tetragonal ordered Hf0.2Zr0.8N (space group I4/m)
functional: DFT-LDA
DOS within ~0.2 eV of EF: 0.308 states/eV per atom

rhombohedral NbSiC2 (space group R3m)
functional: r2SCAN+rVV10
DOS within ~0.2 eV of EF: 0.434 states/eV per atom
Fermi-surface average of vF: 3.504 10⁵ m/s

trigonal InBNSb (space group P3m1)
functional: vdW-DF-C09
DOS within ~0.2 eV of EF: 0.128 states/eV per atom

orthorhombic Ti3Ru2Al3 (space group Pmm2), uniaxial strain ε = +0.8% along [100]
functional: DFT (PBE)
DOS within ~0.2 eV of EF: 0.820 states/eV per atom
near-EF spin polarization: -3.87 %
largest on-site spin moment: 0.276 μB
total energy per atom referenced to zero strain: 0.347 meV/atom
applied uniaxial stress (σ > 0 for tension): 0.824 GPa

tetragonal V3B2 (space group P4/mbm), +3% [001]/[100] shear strain
functional: DFT (r2SCAN)
DOS within ~0.2 eV of EF: 0.330 states/eV per atom
total energy per atom referenced to zero strain: 6.200 meV/atom
shear component of the stress tensor: 6.765 GPa

AgTe2Se (space group I4/mmm)
functional: WC
remark: doubtful
DOS within ~0.2 eV of EF: 0.550 states/eV per atom

TaS2, sheet
functional: WC
DOS within ~0.2 eV of EF: 0.492 states/eV per atom

orthorhombic ordered Sn0.4Ge0.2Si0.4 (space group Imm2), uniaxial strain ε = -1.2% along [100]
functional: DFT (PBEsol)
DOS within ~0.2 eV of EF: 0.109 states/eV per atom
total energy per atom referenced to zero strain: 0.938 meV/atom
applied uniaxial stress (σ > 0 for tension): -0.944 GPa

B2 RuAl (space group Pm-3m), +1.2% uniaxial strain along [110]
functional: DFT (r2SCAN)
DOS within ~0.2 eV of EF: 0.751 states/eV per atom
Fermi-surface average of vF: 5.808 10⁵ m/s
total energy per atom referenced to zero strain: 1.827 meV/atom
applied uniaxial stress (σ > 0 for tension): 3.676 GPa

rhombohedral Ni3SnPbS2 (space group R-3m)
functional: DFT (PBEsol)
DOS within ~0.2 eV of EF: 0.527 states/eV per atom

C11b WSi2, (100) plane strained biaxially by -2.25%, remaining dimensions unchanged
functional: LDA+SOC
DOS within ~0.2 eV of EF: 0.087 states/eV per atom

Pb2CdSn2Te5 (space group P4mm)
functional: DFT (r2SCAN)
remark: doubtful
DOS within ~0.2 eV of EF: 0.259 states/eV per atom

rhombohedral Sn2PbSi2 (space group R3m)
functional: DFT (r2SCAN)
DOS within ~0.2 eV of EF: 0.092 states/eV per atom

monoclinic TiPtPd2Si4 (space group Pm)
functional: DFT (PBEsol)
DOS within ~0.2 eV of EF: 0.505 states/eV per atom

MnFe3 (space group P4/mmm)
functional: optB88-vdW
DOS within ~0.2 eV of EF: 1.034 states/eV per atom
Fermi-surface average of vF: 2.468 10⁵ m/s
near-EF spin polarization: 42.04 %
largest on-site spin moment: 2.224 μB

CeO (space group Fm-3m), -0.5% biaxial strain in the (111) plane
functional: PBE+SOC
remark: doubtful
DOS within ~0.2 eV of EF: 1.577 states/eV per atom

Pd3TeSe5 (space group P3m1)
functional: r2SCAN+rVV10
DOS within ~0.2 eV of EF: 0.410 states/eV per atom

rock-salt HgS, P = 4 GPa
functional: DFT (PBE)
DOS within ~0.2 eV of EF: 0.425 states/eV per atom
Fermi-surface average of vF: 5.411 10⁵ m/s

monoclinic WPtS2Se2 (space group C2/m)
functional: DFT-LDA
DOS within ~0.2 eV of EF: 0.482 states/eV per atom

rock-salt YP (space group Fm-3m)
functional: DFT (r2SCAN)
DOS within ~0.2 eV of EF: 0.074 states/eV per atom

tetragonal Nb2CrB2 (space group P4/mbm)
functional: DFT (PBE)
DOS within ~0.2 eV of EF: 0.358 states/eV per atom

NbTe2, atomically thin sheet, lattice parameters set to MoTe2 values
functional: PW91
DOS within ~0.2 eV of EF: 1.223 states/eV per atom

hexagonal Al3Ir (space group P63/mmc)
functional: DFT (PBEsol)
DOS within ~0.2 eV of EF: 0.293 states/eV per atom

NiPt (space group P2)
functional: DFT (PBEsol)
DOS within ~0.2 eV of EF: 1.608 states/eV per atom
near-EF spin polarization: -60.05 %
largest on-site spin moment: 0.826 μB
measured: Ni0.5Pt0.5 (alloy, Fm-3m): ordered moment 0.28 μB (for Ni, magnetic diffuse neutron scattering)

Hf2Zr3C5 (space group R-3m)
functional: DFT (r2SCAN)
DOS within ~0.2 eV of EF: 0.127 states/eV per atom

RhRu2Ag (space group P3m1)
functional: AM05
DOS within ~0.2 eV of EF: 1.062 states/eV per atom
Fermi-surface average of vF: 3.640 10⁵ m/s

cubic Pt2ZnSn (space group F-43m), P = 8 GPa
functional: rev-vdW-DF2
DOS within ~0.2 eV of EF: 0.496 states/eV per atom
Fermi-surface average of vF: 6.877 10⁵ m/s

SrAg2Zn2 (space group I4/mmm)
functional: DFT (PBEsol)
DOS within ~0.2 eV of EF: 0.454 states/eV per atom

NbSn3S8, atomically thin sheet
functional: DFT (PBE)
DOS within ~0.2 eV of EF: 0.359 states/eV per atom

bct Sn (space group I4/mmm)
functional: DFT (PBEsol)
DOS within ~0.2 eV of EF: 0.540 states/eV per atom
Fermi-surface average of vF: 15.31 10⁵ m/s
Hill-averaged shear modulus GH: 12.54 GPa
Young's modulus (Voigt–Reuss–Hill average): 35.00 GPa
C11: 61.10 GPa
C12: 50.72 GPa
measured: Sn (I41/amd): shear modulus 18 GPa; Sn (β, I41/amd): Young's modulus 54 GPa

L12 PtCu3
functional: DFT (PBE)
DOS within ~0.2 eV of EF: 0.445 states/eV per atom
Fermi-surface average of vF: 5.303 10⁵ m/s

orthorhombic RuVO4 (space group Cmmm), P = 5 GPa
functional: DFT (PBE)
DOS within ~0.2 eV of EF: 0.619 states/eV per atom